[DFT-PBEsol] ZrCo₃B₂ [P6/mmm]: density of states within about 0.2 eV of the Fermi level = 0.547 states/eV per atom
[DFT (r2SCAN)] PuIn3 [Pm-3m] (remark: not the ground state; doubtful): shear modulus (Hill average) = 35.40 GPa, Young's modulus (Hill average) = 87.11 GPa, elastic constant C11 = 98.39 GPa, elastic constant C12 = 31.54 GPa, elastic constant C44 = 36.78 GPa, Poisson's ratio (Hill average) = 0.230
[hybrid DFT (HSE06)] Mg2BeZn2Te5 [I-4m2], -1.6% uniaxial strain along [110]: theoretical smallest direct gap = 2.717 eV, energy relative to the unstrained cell = 0.915 meV/atom
[DFT (r2SCAN)] K₂PdF₃Cl [Amm2] (remark: doubtful): electron effective mass = 1.69 electron masses
[HSE06+D3] ordered GaTe₀.₅Se₀.₂₅S₀.₂₅ [Pm], +1% uniaxial deformation along [010]: theoretical band gap = 1.09 eV
[MACE-MPA-0 (machine-learned potential)] Ba2ZnSeO6 [Fm-3m]: shear modulus (Hill average) = 41.80 GPa, Young's modulus (Hill average) = 110.9 GPa, elastic constant C11 = 124.8 GPa, elastic constant C12 = 97.18 GPa, elastic constant C44 = 83.90 GPa, Poisson's ratio (Hill average) = 0.326
[HSE06+D3] C₁₄H₂₄Sn₂ [C2/m], cell parameters taken from C₁₄H₂₄Ge₂ (remark: doubtful): electron effective mass = 1.91 electron masses
[hybrid DFT (HSE06)] VBBiO [P4/nmm]: largest spin moment on one atom = 1.922 μB
[PET-MAD-S 1.6 (machine-learned potential)] polar orthorhombic zirconium oxide, biaxially strained by +1.5% in the (010) plane: volume = 11.6 Å³ per atom; vs observed: unstrained ZrO2 (Pca21): volume 11.28 Å³/atom (diffraction)
[PET-OMat-S (machine-learned potential)] FePd₂PtNi₄ [Pmmm]: bulk modulus = 172 GPa
[DFT (r2SCAN)] KBiF6 [R-3]: shear modulus (Hill average) = 12.51 GPa, Young's modulus (Hill average) = 31.56 GPa, elastic constant C11 = 46.61 GPa, elastic constant C12 = 16.30 GPa, elastic constant C13 = 7.40 GPa
[DFT (r2SCAN)] MnCu2NiTe4 [P-42m]: density of states within about 0.4 eV of the Fermi level = 0.585 states/eV per atom, largest spin moment on one atom = 3.792 μB
[DFT-PBEsol] GaAlN2 [Cm], -2.4% biaxial strain in the (001) plane: hole mass (harmonic mean over directions) = 0.612 m_e, energy relative to the unstrained cell = 15.51 meV/atom, mean in-plane stress, positive in tension = -9.639 GPa
[hybrid DFT (HSE06)] IrPd [I4₁/amd]: density of states within about 0.2 eV of the Fermi level = 0.796 states/eV per atom, mean Fermi velocity = 5.089 10⁵ m/s, shear modulus (Hill average) = 124.4 GPa, Young's modulus (Hill average) = 326.7 GPa, elastic constant C11 = 416.9 GPa, elastic constant C12 = 234.3 GPa
[hybrid DFT (HSE06)] PdNi7Ge4 [P-3m1]: volume = 11.9 Å³ per atom
[rev-vdW-DF2] ZrSn₂Se₆ [P3̄1c]: density of states within about 0.4 eV of the Fermi level = 0.383 states/eV per atom